First-principles data

crystal & space group & system & method & remark & highest zone-center phonon [cm-1] & experiment \\
\hline
cubic Cs$_2$KCuF$_6$ & Fm$\bar{3}$m & - & HSE06 & without LO-TO splitting & 493 & - \\
SrAuIn2Ge & I4mm & +1% uniaxial strain along [110] & PBEsol & without LO-TO splitting & 205 & - \\
rhombohedral ZnInAsTe & R3m & - & PBEsol & without LO-TO splitting & 228 & - \\
tetragonal CsRbS & P4$_2$/mmc & - & GAM & without LO-TO splitting & 165 & - \\
hexagonal SrPdAs & P6$_3$/mmc & - & PBEsol & without LO-TO splitting & 230 & - \\
W2CoNi & Pmm2 & - & r2SCAN & without LO-TO splitting & 263 & - \\
tetragonal BeGaAlSe$_4$ & I$\bar{4}$ & biaxially strained by -0.8% in the (001) plane & B3LYP+SOC & without LO-TO splitting & 461 & - \\
CaLaCdCu & F-43m & - & PBEsol & without LO-TO splitting & 170 & - \\
tetragonal bismuth antimonate (BiSbO$_4$) & I4$_1$/a & - & r2SCAN & without LO-TO splitting & 715 & BiSbO4 (C2/c): highest zone-centre phonon 783 cm⁻¹ (powder, Raman) \\
Zr3Ti3Ge2Si & P-62m & - & PET-OMat-S (machine-learned potential) & without LO-TO splitting & 429 & - \\
rhombohedral LaPtAl$_4$Ge$_2$ & R$\bar{3}$m & - & HSE06 & without LO-TO splitting & 318 & - \\
HgZnS2 & Pmc21 & - & PBEsol & without LO-TO splitting & 325 & - \\
rhombohedral Mg$_2$Pb$_3$S$_3$Se$_2$ & R$\bar{3}$m & - & HSE06 & without LO-TO splitting & 304 & - \\
orthorhombic barium trisulfide (BaS$_3$) & Aea2 & under uniaxial strain of +1.2% in the [010] direction & PBEsol & without LO-TO splitting & 470 & - \\
GaAl5N5Sb & P3m1 & - & PET-OMat-S (machine-learned potential) & without LO-TO splitting & 807 & - \\
wurtzite zinc oxide & - & [1$\bar{1}$00]–[11$\bar{2}$0] shear strain: +1.5% & r2SCAN & without LO-TO splitting & 544 & unstrained ZnO (P63mc): highest zone-centre phonon 551.7 cm⁻¹ (single crystal, 10 K, inelastic neutron scattering) \\
monoclinic ordered Ta$_{0.25}$Nb$_{0.75}$As$_{0.5}$P$_{0.5}$ & Cm & biaxially strained by -3.6% in the (001) plane & N12 & without LO-TO splitting & 450 & - \\
ScGe & Cmcm & +4.5% shear strain between [001] and [100] & PBEsol & without LO-TO splitting & 292 & - \\
CdZn5S4Se2 & P3m1 & +1.12% shear strain between [11-20] and [1-100] & PBEsol & without LO-TO splitting & 332 & - \\
tetragonal YLuAgO$_2$ & I4mm & - & MACE-MPA-0 (machine-learned potential) & without LO-TO splitting & 459 & - \\
orthorhombic ScRuNiZn & Pmmm & - & PET-OMat-S (machine-learned potential) & without LO-TO splitting & 267 & - \\
tetragonal CaMo$_2$O$_4$ & I4$_1$/amd & ε = +3.6% along [100], all other strain components zero & PBEsol & without LO-TO splitting & 568 & - \\
anatase titanium dioxide & I4$_1$/amd & [100]–[001] shear strain: +4.5% & r2SCAN & without LO-TO splitting & 635 & unstrained TiO2 (anatase, I41/amd): highest zone-centre phonon 639 cm⁻¹ (powder, Raman) \\
orthorhombic ordered In$_{0.8}$Al$_{0.2}$P$_{0.2}$As$_{0.8}$ & Imm2 & ε = +3% along [100], all other strain components zero & PET-OMAD-S (machine-learned potential) & without LO-TO splitting & 332 & - \\